Simulation summary

1. NbSi$_{6}$TaZr (space group P2, No. 3): r2SCAN E$_{f}$ -0.50 eV atom⁻¹
2. YInO3 (space group Pnma), +2.25% shear strain between [001] and [010]: HISS calculated lowest direct bandgap 5.186 eV
3. NS (space group P21/c), at 6 GPa: M06-SX (remark: doubtful: a label or description may not fit the structure that was computed) calculated band gap 2.47 eV
4. Hf$_{2}$S$_{2}$Se$_{4}$Zr (space group C2/m, No. 12), biaxially strained by -3% in the (001) plane: HSE06+D3(BJ) calculated lowest direct bandgap 0.927 eV, total energy per atom referenced to zero strain 13.12 meV atom⁻¹, mean in-plane stress (negative in compression) -3.304 GPa
5. zinc-blende beryllia, at a pressure of 2 GPa: r2SCAN directionally averaged lattice thermal conductivity κ$_{L}$ at 300 K 439.3 W m⁻¹ K⁻¹, average lattice thermal conductivity of the isotopically pure crystal at 300 K 451.8 W m⁻¹ K⁻¹; vs experimental value: BeO (P63mc) at ambient pressure: thermal conductivity 250 W/(m K) (substrate)
6. LiPdTiTl (space group F$\bar{4}$3m, No. 216): RPA@r²SCAN E$_{f}$ -0.35 eV atom⁻¹
7. Rb2SrSnTe4 (space group I-42m): HSE06 unit cell dimension a 8.923 angstrom, lattice constant c 8.076 angstrom, D$_{calc}$ 4.585 g/cc, average nearest-neighbor distance ⟨d$_{NN}$⟩ 3.063 angstrom
8. CFN$_{2}$Sc (space group Cmcm, No. 63): PBEsol calculated lowest direct bandgap 1.814 eV
9. CaCdPt$_{2}$Y (space group C2, No. 5): optB86b-vdW DOS within ~0.4 eV of E$_{F}$ 0.479 states/eV per atom
10. CuIr$_{2}$ (space group P$\bar{3}$m1, No. 164): PBEsol atomic volume 13.3 Å³/atom
11. Fe2Co (space group P-3m1), +3% biaxial strain in the (0001) plane: WC calculated band gap 0.00 eV
12. 2H-NbSe2 (space group P63/mmc), +3% biaxial strain in the (0001) plane: HISS calculated band gap 0.00 eV; vs experimental value: unstrained NbSe2 (P63/mmc): band gap 0 eV (a metal, no gap)
13. TlF (space group P4/nmm), at 1.5 GPa: DD-PBE0+SOC calculated lowest direct bandgap 3.974 eV
14. HSbSi (space group P3m1, No. 156): rev-vdW-DF2 bulk elastic modulus 21 GPa
15. NbSi$_{2}$Zr$_{2}$ (space group P4/mbm, No. 127): r2SCAN intrinsic resistivity at 300 K 14.4 μΩ·cm
16. N$_{2}$NbTiZr$_{2}$ (space group Amm2, No. 38), with the lattice vectors of HfZr$_{2}$TiN$_{2}$: r2SCAN average nearest-neighbor distance ⟨d$_{NN}$⟩ 2.180 angstrom, mean Nb-site bond distance (CN = 3) 2.228 angstrom